{"compound": "GaGeP", "space_group": "P3m1", "system": "+1.5% shear strain between [0001] and [11-20]", "method": "MS-PBEl", "calculated smallest direct gap [eV]": 1.067}
{"compound": "Tl3NbSe4", "space_group": "#217", "method": "PBEsol", "density [g/cm³]": 7.185, "mean distance to the nearest neighbour [Å]": 2.694, "lattice constant a [Å]": 7.788, "mean distance from the Tl site to its 4 nearest neighbours [Å]": 3.183}
{"compound": "CdCN2 (cadmium cyanamide)", "space_group": "#166", "system": "-0.5% biaxial strain parallel to (0001)", "method": "r2SCAN", "lattice constant a [Å]": 3.530, "lattice constant c [Å]": 14.59, "density [g/cm³]": 4.823, "mean distance to the nearest neighbour [Å]": 1.512, "shortest distance from N to its first shell of neighbours [Å]": 1.227, "longest distance from N to its first shell of neighbours [Å]": 1.227, "experimental value": "unstrained CdCN2 (R-3m): a = 3.532, c = 14.555 Å (diffraction)"}
{"compound": "MgIn2SnO6", "space_group": "#164", "method": "PET-OMat-S+D3(BJ) (machine-learned potential)", "bulk modulus [GPa]": 88}
{"compound": "Ca3SbBr2Cl", "space_group": "#123", "method": "MACE-MPA-0 (machine-learned potential)", "energy of formation [eV/atom]": -1.86}
{"compound": "YBO2Se", "space_group": "Cmc21", "method": "PBEsol", "mean electron mass [m_e]": 1.50}
{"compound": "MgTe (magnesium telluride)", "space_group": "#216", "method": "PBEsol", "volume [Å³/atom]": 33.4, "experimental value": "MgTe (P63mc): volume 32.42 Å³/atom (diffraction)"}
{"compound": "NbCu3", "space_group": "#139", "method": "PET-OMat-S (machine-learned potential)", "lowest optical phonon at the zone centre (negative if imaginary) [cm⁻¹]": 162.0}
{"compound": "WPtCd", "space_group": "#129", "system": "-3% biaxial strain parallel to (001)", "method": "r2SCAN", "strain normal to the (001) plane [%]": 2.704}
{"compound": "antiperovskite Mn3PtN", "system": "using the Mn3CuN cell parameters", "method": "BEEF-vdW", "density of states within about 0.2 eV of the Fermi level [states/eV per atom]": 0.750, "spin polarisation near the Fermi level [%]": 40.16, "largest spin moment on one atom [μB]": 3.104}
{"compound": "YCuGe", "space_group": "#186", "system": "using the YAuGe cell parameters", "method": "HSE06", "calculated band gap [eV]": 0.00}
{"compound": "PtAu5", "space_group": "#12", "system": "external pressure of 8 GPa", "method": "r2SCAN", "volume [Å³/atom]": 16.4}
{"compound": "AgLaTe2", "space_group": "#166", "method": "r2SCAN", "calculated band gap [eV]": 1.50}
{"compound": "ordered Ba0.25Sr0.75Te", "space_group": "#65", "method": "PBEsol", "bulk modulus [GPa]": 35}
{"compound": "Fe2P-type dinickel phosphide", "method": "LDA", "volume [Å³/atom]": 10.5, "experimental value": "volume 11.17 Å³/atom (diffraction)"}
{"compound": "Hf2RuN3", "space_group": "#71", "method": "PET-MAD-S 1.6 (machine-learned potential)", "energy of formation [eV/atom]": -1.21}
{"compound": "Cs2K2Mg4SbAs3", "space_group": "I4mm", "method": "GW (G₀W₀@r²SCAN)", "calculated smallest direct gap [eV]": 2.000}
{"compound": "PbCd3Se3Te", "space_group": "#25", "system": "(010)-plane biaxial strain: +3%, cell clamped out of plane", "method": "r²SCAN+rVV10", "calculated band gap [eV]": 1.52}
{"compound": "Cd2PtAg", "space_group": "#123", "system": "using the Mg2PtAg cell parameters", "method": "LDA+SOC", "density of states within about 0.2 eV of the Fermi level [states/eV per atom]": 0.362}
{"compound": "SrPdH4", "space_group": "#71", "method": "r²SCAN+rVV10", "hole mass (harmonic mean over directions) [m_e]": 0.711}
{"compound": "WSi2C3", "space_group": "#44", "system": "under uniaxial strain of -0.75% in the [001] direction", "method": "HSE06", "density of states within about 0.2 eV of the Fermi level [states/eV per atom]": 0.225, "energy relative to the unstrained cell [meV/atom]": 0.513, "uniaxial stress, positive in tension [GPa]": -1.985}
{"compound": "Ge3Si2C", "space_group": "#156", "system": "-1% biaxial strain parallel to (10-10)", "method": "SCAN", "density of states within about 0.2 eV of the Fermi level [states/eV per atom]": 0.065}
{"compound": "In2CO", "space_group": "#166", "method": "r2SCAN", "volume [Å³/atom]": 14.8}
{"compound": "ordered LaTlS0.5Se1.5", "space_group": "#156", "method": "PET-OMAD-S (machine-learned potential)", "energy of formation [eV/atom]": -1.33}